Calculated properties

crystal; space group; functional; remark; result; measured
gamma-CuI; F-43m; GGA-PBEsol; -; "longitudinal acoustic velocity (v_L) 3.44 km s⁻¹; shear wave velocity 1.67 km s⁻¹; θ_Debye 185 K"; longitudinal speed of sound 2.797 km/s (zincblende, single crystal, 300 K, Hill average of single-crystal constants, ultrasonic pulse), Debye temperature 165 K (from elastic constants, from the elastic constants measured by Hanson et al.)
yellow-phase CsPbI3; -; revTPSS; -; formation energy from the elements -1.07 eV/atom; formation enthalpy -538.9 kJ/mol (solution calorimetry in DMSO)
orthorhombic ZnSb; -; MS2; -; "longitudinal acoustic velocity (v_L) 3.91 km s⁻¹; shear wave velocity 2.20 km s⁻¹; θ_Debye 253 K"; longitudinal speed of sound 3.912 km/s (300 K, Hill average of the ultrasonic elastic constants of Balazyuk et al.), transverse speed of sound 2.245 km/s (300 K, Hill average of the ultrasonic elastic constants of Balazyuk et al.), Debye temperature 248 K (orthorhombic ZnSb, single crystal, calorimetric, heat capacity)
Tl6SI4; P4/mnc; B3LYP; it relaxed far from the starting structure; volume 47.1 A^3/atom; volume 36.69 Å³/atom (293 K, diffraction)